First-principles data

Compound	Space group	System	Functional	Remark	Volume [Å³/atom]	experimental value
Sn2O (tin oxide)	P-3m1, #164	-	LAK	doubtful: it relaxed to a cell whose proportions differ from the given one's by over 8%	22	-
AlBNP	Pmm2, #25	-2% biaxial strain in the (010) plane	r²SCAN-L	-	11	-
Mg2IrSi2 (magnesium iridium silicide)	P4/mbm, #127	-	PET-OMAD-S (machine-learned potential)	-	16	-
AlB2-type CaSi2	P6/mmm	-	mBEEF	-	20	CaSi2 (P-3m1): volume = 22.25 Å³/atom (diffraction)
RbRhS2 (rubidium rhodium sulfide)	R-3m, #166	-	PBEsol	-	20	-
Mg2CdZn2Se5	I-4m2	-	HSE06	-	26	-
Ni2AlSi2 (nickel aluminum silicide)	P-3m1, #164	-	r²SCAN+rVV10	-	12	-
L21 ZrPd2Al	-	+2% biaxial strain in the (001) plane	HSE06	-	17	-
Mg2Cd2Sn2Se5S	Cm, #8	-	PBEsol	-	23	-
RbLiZnS2 (rubidium lithium zinc sulfide)	C2/c, #15	-	BEEF-vdW	-	23	-
VNi intermetallic	Pm-3m, #221	-	PBEsol	-	12	-
HfTaB4 (hafnium tantalum boride)	Pmmm, #47	-	r2SCAN	-	9	-
RaPdCl6 (radium palladium chloride)	R-3m, #166	-	PET-MAD-S 1.6 (machine-learned potential)	-	27	-
ZrTiAg2Cu2In2	P-4m2, #115	-	HSE06	-	17	-
Sr2Cu2PAs	P-6m2, #187	-	PET-OMat-S (machine-learned potential)	-	22	-
In4AlP4As	Imm2, #44	+1.5% biaxial strain in the (010) plane	r²SCANh	-	25	-